Simulation summary

Calculations on Hf<sub>3</sub>TiNb<sub>2</sub>N<sub>6</sub> (space group P-3m1) (under biaxial strain of +0.75% in the (0001) plane) with PET-OMat-S (machine-learned potential) yield a volume per atom of 11.2 Å^3/atom.
Calculations on cubic AsBr6Cs2Rb (space group Fm-3m) (ε_biax = +0.5% in the (001) plane) with PBEsol yield a volume per atom of 39.3 Å^3/atom.
Calculations on Cu6Ir3Pt (space group P-6m2) (at 4 GPa) with PBEsol yield a volume per atom of 12.7 Å^3/atom.
Calculations on Ga<sub>2</sub>AlAs<sub>3</sub> (space group Imm2) (under biaxial strain of +4.5% in the (001) plane) with PBEsol yield a volume per atom of 24.0 Å^3/atom.
With PBE, we obtain for Cu<sub>3</sub>ZnSSe<sub>3</sub> (space group Pm) a volume per atom of 20.7 Å^3/atom.
With MACE-MPA-0 (machine-learned potential), we obtain for NaPdIn (space group F-43m) (at 1.5 GPa) a volume per atom of 23.0 Å^3/atom.
With PBEsol, we obtain for TiNbN<sub>2</sub> (space group P-6m2) (uniaxial strain ∥ [0001]: +2%) a volume per atom of 10.0 Å^3/atom.
Calculations on CaLu<sub>2</sub>CrO<sub>6</sub> (space group R-3) with revPBE yield a volume per atom of 13.1 Å^3/atom.
With LDA, we obtain for ordered MoS<sub>1.5</sub>Te<sub>0.5</sub> (space group P3m1) (uniaxial strain ∥ [11-20]: +0.5%) a volume per atom of 18.7 Å^3/atom.
With PBE, we obtain for Mg<sub>2</sub>Cu<sub>3</sub>O<sub>5</sub> (space group R3m) a volume per atom of 11.9 Å^3/atom.
Calculations on ZnSiN<sub>2</sub> (space group R3m) (uniaxial strain ∥ [11-20]: -2.25%) with PBEsol yield a volume per atom of 10.3 Å^3/atom.
With GFN1-xTB (tight binding), we obtain for Si3CGe2 (space group Cm) a volume per atom of 18.5 Å^3/atom.
With PBE+D3(BJ), we obtain for ZrS<sub>2</sub> (space group P6<sub>3</sub>mc) a volume per atom of 22.1 Å^3/atom.
Calculations on BeReN2 (space group P63/mmc) with PBEsol yield a volume per atom of 8.2 Å^3/atom.
With EAM (force field), we obtain for FeNi (space group Pm-3m) a volume per atom of 11.6 Å^3/atom. Experimentally, FeNi (P4/mmm) has a volume of 11.49 Å³/atom (diffraction).
Calculations on YB6 (space group Pm-3m) (+0.75% biaxial strain in the (111) plane) with PBEsol yield a volume per atom of 9.7 Å^3/atom.
With SevenNet-l3i5 (machine-learned potential), we obtain for CuMnAs (space group Pmm2) (+1% biaxial strain in the (001) plane) a volume per atom of 14.5 Å^3/atom.
With GFN1-xTB (tight binding), we obtain for ordered Si<sub>0.375</sub>Ge<sub>0.625</sub> (space group Pmm2) (under biaxial strain of +0.75% in the (100) plane) a volume per atom of 23.6 Å^3/atom.
With PET-OMat-S (machine-learned potential), we obtain for ordered Al<sub>0.25</sub>Sc<sub>0.75</sub>N (space group Pmmm) a volume per atom of 10.8 Å^3/atom.
Calculations on rock-salt LaS (space group Fm-3m) with PW91 yield a volume per atom of 25.7 Å^3/atom. As measured, LaS (Fm-3m) has a volume of 24.24 Å³/atom (diffraction).
Calculations on Cd3Cu3P4 (space group P-42m) with LDA yield a volume per atom of 18.1 Å^3/atom.
With Tersoff (force field), we obtain for SiGe (space group P-6m2) (-1.5% biaxial strain in the (10-10) plane) a volume per atom of 20.8 Å^3/atom.
Calculations on CoSn (space group P6<sub>3</sub>/mmc) with r2SCAN yield a volume per atom of 17.3 Å^3/atom.
With MS2, we obtain for CaTiO<sub>3</sub> (space group Amm2) a volume per atom of 11.6 Å^3/atom. Measurements on CaTiO3 (Pnma) find a volume of 11.18 Å³/atom (diffraction).